Task: estimate the PBEsol+SOC result for CaCuTeF [P4/nmm, tetragonal].
Answer: mean electron mass 0.24 electron masses

Task: estimate the r²SCAN result for Na2YBiTe4 [P2/m, monoclinic] (+1% biaxial strain in the (100) plane).
Answer: lowest optical phonon at the zone centre (negative if imaginary) 39.61 cm⁻¹, mean electronic relative permittivity 8.567 and long-wavelength refractive index (mean over directions) 2.927

Task: estimate the r²SCAN result for RhCu5 [Cmmm, orthorhombic] (+3.6% shear strain between [100] and [001]).
Answer: lowest optical phonon at the zone centre (negative if imaginary) 143.1 cm⁻¹

Q: What does DFT-LDA give for TiAgSn [F-43m, cubic] (remark: not the ground state)?
A: The density of states within about 0.2 eV of the Fermi level is 1.469 states/eV per atom, the mean Fermi velocity is 1.860 10⁵ m/s, the spin polarisation near the Fermi level is 28.69 % and the largest spin moment on one atom is 0.221 μB.

Task: estimate the HSE result for ScCuSe2 [P-421m, tetragonal].
Answer: calculated smallest direct gap 1.621 eV, hole mass (harmonic mean over directions) 0.516 m_e, shear modulus (Hill average) 36.61 GPa, Young's modulus (Hill average) 93.71 GPa, elastic constant C11 111.3 GPa and elastic constant C12 49.42 GPa

Q: What does PET-OMAD-S (machine-learned potential) give for HfZrAg2 [P4mm]?
A: The shear modulus (Hill average) is 50.06 GPa, the Young's modulus (Hill average) is 131.3 GPa, the elastic constant C11 is 149.9 GPa, the elastic constant C12 is 111.0 GPa, the elastic constant C13 is 91.35 GPa and the elastic constant C33 is 159.9 GPa.

Task: estimate the MACE-MPA-0 (machine-learned potential) result for La4Pd3O8 [I4/mmm, tetragonal] (+1.6% biaxial strain in the (001) plane, other dimensions held).
Answer: lowest optical phonon at the zone centre (negative if imaginary) -70.73 cm⁻¹

Task: estimate the r²SCAN result for In4BPSb4 [R3m, rhombohedral].
Answer: volume 29.9 Å³ per atom

Task: estimate the r²SCAN result for In3BN3P [P3m1].
Answer: density 5.987 g/cm³, mean distance to the nearest neighbour 1.989 Å, lattice constant a 3.450 Å, lattice constant c 11.52 Å and mean distance from the In site to its first shell of neighbours 2.148 Å

As measured, CdS (F-43m) has a highest zone-centre phonon of 246 cm⁻¹ (film, 4.1 nm, 100 K, in situ resonant Raman).
Q: What does HSE give for rock-salt cadmium(II) sulfide (-1% biaxial strain in the (110) plane) (remark: without LO-TO splitting)?
A: The top optical phonon is 149 cm⁻¹.

Task: estimate the MS-PBEl result for SiB [R3m].
Answer: density of states within about 0.2 eV of the Fermi level 0.245 states/eV per atom and mean Fermi velocity 13.58 10⁵ m/s

Q: What does r²SCAN give for Sn2GeSi5 [P-42m, tetragonal]?
A: The volume is 23.8 Å³ per atom.

Q: What does PET-OMat-S (machine-learned potential) give for TaNi2Al [P4/mmm]?
A: The bulk modulus is 180 GPa.

Q: What does PET-OMat-S (machine-learned potential) give for Cu2SnS2Se [Cmc21, orthorhombic] (remark: without LO-TO splitting)?
A: The top optical phonon is 321 cm⁻¹.

Q: What does TASK give for MgAg3 [P63/mmc, hexagonal]?
A: The density of states within about 0.2 eV of the Fermi level is 0.226 states/eV per atom.

Q: What does r2SCAN+SOC give for Hf3AuCu2 [P4/mmm, tetragonal]?
A: The density of states within about 0.2 eV of the Fermi level is 1.039 states/eV per atom.